Simulation summary

Calculations on CuAu-ordered InGaSb2 in P-4m2 (-1% biaxial strain in the (001) plane) with PET-OMAD-S+D3(BJ) (machine-learned potential) yield a lowest zone-centre optic mode frequency (negative when imaginary) of 37.41 1/cm. With PBE, we obtain for Ag₃Sb in Pm3̄m, #221 an average volume per atom of 19.8 Å^3/atom. In the lab, Ag3Sb (Pmm2) shows a volume of 18.93 Å³/atom (diffraction). With WC, we obtain for HfSiCSn in R3m, #160 (under 3 GPa pressure) a density of electronic states g(E) within roughly 0.2 eV on either side of the Fermi level of 0.380 states/eV per atom. With PBE, we obtain for face-centered cubic Ir an a-axis length of 3.873 Å, a calculated density of 21.97 g/cm³, a mean NN distance of 2.739 Å and a d_min(Ir–any atom) of 2.739 Å. In the lab, Ir (Fm-3m) shows a = 3.839 Å (293 K) and a density of 22.5 g/cm³ (fcc, 293 K). With MACE-MPA-0+D3(BJ) (machine-learned potential), we obtain for BaSrTi₂O₆ in Fm3̄m, #225 (+3% biaxial strain parallel to (001), zero out-of-plane strain) a strain energy per atom of 27.27 meV/atom and a half-trace of the in-plane stress tensor (compression negative) of 10.76 GPa. Calculations on Ta₂O₅ in Pmm2, #25 (biaxially strained by +2% in the (001) plane) with HSE06@PBE yield a calculated direct gap Eg,dir of 4.239 eV. Experiment gives unstrained Ta2O5 (Amm2) a band gap of 4.0 eV (powder, diffuse reflectance). Calculations on β-quartz GeO₂ in P6₂22, #180 with PBE yield an average volume per atom of 16.8 Å^3/atom. Measurements on GeO2 (P42/mnm) find a volume of 9.26 Å³/atom (diffraction). With PBE, we obtain for SrCaW2Se6 in P4/mmm a calculated band gap Eg of 0.00 eV. With PBE, we obtain for CuPt-ordered Ga2PAs in R3m (+3% uniaxial strain along [0001]) an average volume per atom of 22.7 Å^3/atom. Calculations on InGa₃O₆ in R3, #146 with PBE yield an electron effective mass m* of 0.18 m₀. Calculations on In₂GaAlN₄ in Ama2, #40 with GFN1-xTB (tight binding) yield an average volume per atom of 14.7 Å^3/atom. With RPBE, we obtain for BaNi₂As₂ in C2/m, #12 a formation energy of -0.65 eV atom⁻¹. Calculations on NbW3CN3 in P3m1 with LDA yield a density of electronic states g(E) within roughly 0.2 eV on either side of the Fermi level of 0.385 states/eV per atom. Calculations on zinc blende ZnSe (uniaxial strain ∥ [111]: +1%) with PBEsol yield an a-axis length of 5.648 Å, a calculated density of 5.323 g/cm³, a mean NN distance of 2.444 Å, a shortest bond length from Se to its first coordination sphere of 2.444 Å, a longest Se bond length in the first coordination shell of 2.452 Å and an average strain perpendicular to the loading direction of -0.244 %. In the lab, unstrained ZnSe (F-43m) shows a density of 5.263 g/cm³. In the lab, unstrained ZnSe (sphalerite, F-43m) shows a = 5.668 Å (298 K). With PBEsol, we obtain for HfZrN2 in P-6m2 a calculated density of 10.68 g/cm³ and a mean NN distance of 2.256 Å. Calculations on BiSbSe₃ in R3m, #160 with PBEsol yield an average volume per atom of 25.6 Å^3/atom. With HSE06@PBE, we obtain for ZnSnO₃ in C2/m, #12 a calculated direct gap Eg,dir of 3.478 eV. Experiment gives ZnSnO3 (R-3) a band gap of 3.7 eV (powder, optical absorption). Calculations on AgI in Pm3̄m, #221 with PBEsol (remark: doubtful: the cell is unstable against strain in DFT) yield a single-crystal elastic constant C11 of 83.40 GPa, a single-crystal elastic constant C12 of 25.44 GPa and a single-crystal elastic constant C44 of -22.38 GPa. With r2SCAN, we obtain for K2Zn6O7 in P42/mnm (-1.6% biaxial strain in the (001) plane) (remark: doubtful) a direction-averaged hole mass mh (harmonic mean) of 1.440 m₀. With PBEsol, we obtain for MnFe₂Al in I4/mmm, #139 (under 3 GPa pressure) a magnetic moment per atom of 0.00 μB/atom. In experiments on MnFe2Al (Fm-3m) at ambient pressure, the saturation moment per atom is 0.395 μB (magnetization). Calculations on Hg₂Zn₂S₃Se in P3m1, #156 (biaxially strained by +1.2% in the (112̄0) plane) with PET-OMat-S (machine-learned potential) yield an average volume per atom of 24.6 Å^3/atom. Calculations on TiW in Cmmm, #65 with LDA (VWN) yield a density of electronic states g(E) within roughly 0.2 eV on either side of the Fermi level of 1.416 states/eV per atom and an average Fermi velocity of 4.001 10⁵ m/s. With Stillinger-Weber (force field), we obtain for Zn₅STe₄ in R3m, #160 (biaxially strained by +1.2% in the (0001) plane) a strain energy per atom of 2.891 meV/atom and a half-trace of the in-plane stress tensor (compression negative) of 1.403 GPa. Calculations on P₂S₅ in Fdd2, #43 with SevenNet-l3i5+D3(BJ) (machine-learned potential) yield a lowest zone-centre optic mode frequency (negative when imaginary) of 15.58 1/cm. With PBEsol, we obtain for Ta₂CrC₃ in Immm, #71 (biaxially strained by +2% in the (001) plane) an average volume per atom of 10.6 Å^3/atom. With LDA, we obtain for Co2GaSn in P4/mmm (at 6 GPa) a magnetic moment per atom of 0.34 μB/atom. Calculations on InAl₂N₃ in Cmc2₁, #36 (uniaxial ε_[001] = +1.5%, ε⊥ = 0) with PBEsol yield a strain energy per atom of 2.182 meV/atom and a uniaxial normal stress (compression negative) of 4.122 GPa. With HSE06@PBE, we obtain for θ-Al2O3 in C2/m (-1% biaxial strain in the (001) plane) a calculated direct gap Eg,dir of 6.949 eV. In the lab, unstrained Al2O3 (corundum, R-3c) shows a band gap of 9.1 eV (300 K, normal-incidence specular reflectance). Calculations on WSSe in P-3m1 (+1.5% uniaxial strain along [11-20]) with PBE+D3(BJ) yield a strain energy per atom of 2.713 meV/atom and a uniaxial normal stress (compression negative) of 3.088 GPa. Calculations on BaPbTi2O6 in Pmm2 with PBEsol yield a formation energy of -2.80 eV atom⁻¹. Calculations on Ge₃N₄ in I4̄3d, #220 with revPBE+D3(BJ) yield a formation energy of -0.10 eV atom⁻¹. Experimentally, Ge3N4 (phase not stated) has a formation enthalpy of -15.1 kcal/mol (298 K). With PBE, we obtain for B1 MgS (biaxially strained by -1% in the (001) plane) an electron effective mass m* of 0.34 m₀.